{"formula": "rubidium chromium fluoride (RbCrF₆)", "sg": "R3̄", "case": "(0001)-plane biaxial strain: -3.6%", "xc": "MACE-MPA-0 (machine-learned potential)", "remark": "without LO-TO splitting", "highest-frequency Γ mode without LO–TO splitting [cm-1]": 574}
{"formula": "zinc-blende beryllium selenide", "xc": "PBEsol+D3(BJ)", "remark": "without LO-TO splitting", "highest-frequency Γ mode without LO–TO splitting [cm-1]": 531, "measured": "BeSe (F-43m): highest zone-centre phonon 501 cm⁻¹ (film, Raman scattering)"}
{"formula": "In6P3AsSb2", "sg": "P3m1", "case": "-1.5% uniaxial strain along [1-100], other dimensions held", "xc": "SG4", "remark": "without LO-TO splitting", "highest-frequency Γ mode without LO–TO splitting [cm-1]": 317}
{"formula": "Mn2P", "sg": "P4/nmm", "xc": "PET-OMat-S (machine-learned potential)", "remark": "not the ground state; without LO-TO splitting", "highest-frequency Γ mode without LO–TO splitting [cm-1]": 416}
{"formula": "potassium cadmium indium selenide (KCd₂InSe₄)", "sg": "I4̄2m", "case": "(001)-plane biaxial strain: +2%", "xc": "r2SCAN meta-GGA", "remark": "without LO-TO splitting", "highest-frequency Γ mode without LO–TO splitting [cm-1]": 220}
{"formula": "Y2CBr2", "sg": "R-3m", "xc": "rVV10", "remark": "without LO-TO splitting", "highest-frequency Γ mode without LO–TO splitting [cm-1]": 488}
{"formula": "LaYPdZn intermetallic", "sg": "F4̄3m", "xc": "SOGGA", "remark": "without LO-TO splitting", "highest-frequency Γ mode without LO–TO splitting [cm-1]": 137}
{"formula": "titanium molybdenum antimonide (TiMo₂Sb)", "sg": "Ama2", "xc": "GGA-PBEsol", "remark": "without LO-TO splitting", "highest-frequency Γ mode without LO–TO splitting [cm-1]": 292}
{"formula": "Ge₅Si₃W₄", "sg": "Imm2", "case": "at 10 GPa", "xc": "PET-OMAD-S (machine-learned potential)", "remark": "without LO-TO splitting", "highest-frequency Γ mode without LO–TO splitting [cm-1]": 378}
{"formula": "4H-Ge", "sg": "P63/mmc", "case": "-2.4% uniaxial strain along [11-20], other dimensions held", "xc": "PET-OMat-S (machine-learned potential)", "remark": "without LO-TO splitting", "highest-frequency Γ mode without LO–TO splitting [cm-1]": 287, "measured": "unstrained Ge (diamond type, Fd-3m): highest zone-centre phonon 301 cm⁻¹ (Raman scattering)"}
{"formula": "GaAl3N2Bi2", "sg": "Cmm2", "case": "on the lattice of GaAl3N2Sb2", "xc": "MACE-MPA-0 (machine-learned potential)", "remark": "without LO-TO splitting", "highest-frequency Γ mode without LO–TO splitting [cm-1]": 719}
{"formula": "hafnium titanium nitride (Hf₂TiN)", "sg": "Cmmm", "xc": "MACE-MPA-0 (machine-learned potential)", "remark": "without LO-TO splitting", "highest-frequency Γ mode without LO–TO splitting [cm-1]": 466}
{"formula": "manganese disulfide (MnS₂)", "sg": "R3̄m", "xc": "r2SCAN+rVV10", "remark": "without LO-TO splitting", "highest-frequency Γ mode without LO–TO splitting [cm-1]": 386, "measured": "MnS2 (pyrite, Pa-3): highest zone-centre phonon 480 cm⁻¹ (powder, Raman scattering in diamond anvil cell)"}
{"formula": "AsP₂SeY₄", "sg": "P2/m", "case": "+1.5% biaxial (001) strain at constant perpendicular cell length", "xc": "PET-OMat-S (machine-learned potential)", "remark": "without LO-TO splitting", "highest-frequency Γ mode without LO–TO splitting [cm-1]": 283}
{"formula": "GeO₄Pb", "sg": "Pnc2", "xc": "GGA-PBEsol", "remark": "without LO-TO splitting", "highest-frequency Γ mode without LO–TO splitting [cm-1]": 690}
{"formula": "Ca2Pd3Si", "sg": "R-3m", "case": "+2% biaxial strain in the (11-20) plane, other dimensions held", "xc": "r2SCAN meta-GGA", "remark": "without LO-TO splitting", "highest-frequency Γ mode without LO–TO splitting [cm-1]": 236}